Simulation summary

NaAgIn2S2Te2 (C2) / HSE06 hybrid DFT / calculated energy gap 1.76 eV
AsCuS (P-3m1), -0.8% biaxial strain parallel to (10-10) / r²SCAN+SOC / N(E) within ~0.2 eV of EF 0.262 states/eV per atom / energy relative to the unstrained structure 0.743 meV atom⁻¹ / average in-plane stress (tensile positive) -0.889 GPa
vanadium disilicide (VSi2) (P6222), using the HfSi2 cell parameters / DFT (PBEsol) / min. optical phonon freq. at Γ (imag. as negative) 139.9 1/cm
antifluorite sodium telluride / PET-OMat-S (machine-learned potential) / mean atomic volume 32.9 Å³/atom; vs observed: volume = 32.42 Å³/atom (diffraction)
ordered Ba0.25Sr0.5Ca0.25O (Cmmm) / DFT (PBEsol) / min. optical phonon freq. at Γ (imag. as negative) 81.78 1/cm / average ε∞ 4.044 / directionally averaged long-wavelength refractive index 2.011
RhSnZn (F-43m) / DFT (PBEsol) / electron-phonon resistivity at 300 K 11.9 μΩ·cm
ordered YRu2GeAs0.5P0.5 (Amm2) / PBEsol+DMFT / largest persistent d-electron local moment in the paramagnet 0.041 Bohr magnetons / max. instantaneous d moment 1.446 Bohr magnetons / ratio of the quasiparticle effective mass to the band mass 1.076
Mg3CdS3Se (Cm) / r2SCAN meta-GGA / mean atomic volume 24.2 Å³/atom
AlCuMo (P4/nmm) / DFT (PBEsol) / N(E) within ~0.4 eV of EF 0.423 states/eV per atom / frequency of the highest optical mode at Γ in the computed cell 309.4 1/cm
Al4HfZrN4 (P2/m) / DFT-LDA / N(E) within ~0.4 eV of EF 0.263 states/eV per atom
ScZrBi (P4/nmm) / HSEsol / N(E) within ~0.2 eV of EF 0.645 states/eV per atom
ZrAuAl (F-43m), +2% biaxial strain in the (001) plane, other dimensions held / r2SCAN meta-GGA / mean nearest-neighbour distance 2.760 angstrom / smallest first-neighbour distance of gold 2.760 angstrom / longest Au bond length in the first coordination shell 2.760 angstrom
ordered In0.2Ga0.8P0.2As0.8 (R3m), +1.5% biaxial strain parallel to (0001), zero out-of-plane strain / r²SCAN+D4 / energy relative to the unstrained structure 5.613 meV atom⁻¹ / average in-plane stress (tensile positive) 2.506 GPa
ScY4Zn6Zr (C2/m) / DFT (PBEsol) / min. optical phonon freq. at Γ (imag. as negative) 66.06 1/cm
AlBNP (P3m1), under uniaxial strain of -1% in the [1-100] direction / r2SCAN meta-GGA / energy relative to the unstrained structure 1.389 meV atom⁻¹ / uniaxial stress (tension positive) -3.728 GPa
ordered Mg0.5Hg0.25Zn0.25Te0.75Se0.25 (Pm) / DFT-LDA / compression modulus 46 GPa